Ba2NiReO6 (Fm-3m): theory against experiment

Net moment: calculated: r2SCAN+U 0.3 μB/atom; HSE06 0.3 μB/atom; PBEsol+SOC 0.207 μB/atom; PBEsol+U 0.213 μB/atom; LDA 0.168 μB/atom; PBEsol 0.212 μB/atom; PBE+U 0.3 μB/atom; r²SCAN 0.3 μB/atom | lab: 0.1 μB (saturation moment per atom)
Lattice constant a: calculated: PBEsol 8.004 Å; PBE+U 8.131 Å | lab: 8.053 Å